Calculated properties

With PBE0, we obtain for orthorhombic Mn2O3 (manganese(III) oxide) (space group Pbca, no. 61) a formation energy of -1.91 eV per atom. Experimentally, it has a formation enthalpy of -958 kJ/mol (orthorhombic). With RPA, we obtain for tetragonal Co2B (dicobalt boride) (space group I4/mcm, no. 140) (structure from r2SCAN relaxation) a cohesive energy of 4.82 eV per atom. With BEEF-vdW, we obtain for antifluorite potassium selenide a formation energy of -1.15 eV per atom. Measurements on K2Se (Fm-3m) find a formation enthalpy of -394 kJ/mol (298 K, thermochemical tables). With revPBE+D3, we obtain for beta-MnS (space group F-43m) (remark: D3 may have made this false) a volume of 19.1 Å³ per atom. In the lab, it shows a volume of 21.95 Å³/atom (diffraction). Calculations on monoclinic Pb3BiV3O12 (space group Cc, no. 9) with HSE06+D3 yield a theoretical band gap of 3.75 eV. With r²SCAN+D4, we obtain for Heusler Ni2TiGa a net magnetic moment of 0.00 μB per atom. Calculations on orthorhombic TlHgCl3 (space group Pnma, no. 62) with optB88-vdW yield a formation energy of -0.96 eV per atom. Calculations on C15 ZrMo2 (space group Fd-3m) with optB86b-vdW yield a bulk modulus of 198 GPa. As measured, it has a bulk modulus of 200.4 GPa (longitudinal and transverse sound velocities). Calculations on tongbaite (chrome carbide) with revPBE yield a formation energy of -0.08 eV per atom. In experiments on Cr3C2 (Pnma), the formation enthalpy is -21.01 kcal/mol (orthorhombic). Calculations on monoclinic lithium zirconate (space group C2/c, no. 15) with BLYP yield a formation energy of -2.90 eV per atom. Experiment gives it a formation enthalpy of -1760.2 kJ/mol, or -3.0405 eV/atom (298.15 K). With HSEsol, we obtain for cubic YbB6 (ytterbium hexaboride) (space group Pm-3m, no. 221) a theoretical band gap of 0.00 eV. When YbB6 (Pm-3m) is measured, the band gap is 0.3 eV (approximate, between B 2p valence and Yb 5d conduction states). With OFR2, we obtain for hcp zinc (space group P6_3/mmc, no. 194) a bulk modulus of 79 GPa. Experiment gives Zn (P63/mmc) a bulk modulus of 72 GPa (hcp). Calculations on scheelite-type BaWO4 (space group I41/a) with B3LYP (remark: the highest polar mode's) yield a TO phonon at Γ of 804 cm⁻¹. With r2SCAN, we obtain for portlandite (calcium hydroxide) a formation energy of -2.02 eV per atom. When it is measured, the formation enthalpy is -235.5 kcal/mol (CdI2 type, 298 K). With BEEF-vdW, with its ensemble's spread, we obtain for Cu2MnAl Heusler alloy (space group Fm-3m, no. 225) a formation energy of -0.16 eV per atom. Calculations on eulytite (bismuth orthosilicate) with r²SCAN0 yield a formation energy of -2.17 eV per atom. Calculations on fluorite-type strontium chloride (space group Fm-3m, no. 225) with r²SCANh yield a theoretical band gap of 6.61 eV. Measurements on SrCl2 (Fm-3m) find a band gap of 7.5 eV (Cl K and L2). Calculations on orthorhombic Ca2CuO3 (dicalcium cuprate) (space group Immm, no. 71) with HSE06+D3 yield a volume of 12.0 Å³ per atom. Measurements on Ca2CuO3 (Immm) find a volume of 12.56 Å³/atom (diffraction). With r²SCANh, we obtain for rhombohedral K3B6O10Cl (KBOC) (space group R3m, no. 160) a formation energy of -2.58 eV per atom. Calculations on skutterudite rhodium triarsenide with rev-vdW-DF2 yield a bulk modulus of 120 GPa. Measurements on it find a bulk modulus of 130 GPa (skutterudite). With HSE06, we obtain for cubic CaB6 (calcium hexaboride) (space group Pm-3m, no. 221) a formation energy of -0.43 eV per atom. In the lab, CaB6 (Pm-3m) shows a formation enthalpy of -28.6 kcal/mol (298 K). With OFR2, we obtain for tetragonal CeRu2Si2 (space group I4/mmm, no. 139) a bulk modulus of 156 GPa. Calculations on Bi2MnTe4 (space group R-3m) with PBE0 yield a spin moment of Mn of 4.60 μB. Experiment gives it an ordered moment of 4.04 μB (for Mn, 10 K, neutron powder diffraction). Calculations on CsCl-type LuIr with optB86b-vdW yield a formation energy of -0.93 eV per atom. Experimentally, LuIr (Pm-3m) has a formation enthalpy of -171 kJ/mol (298 K, high temperature calorimetry).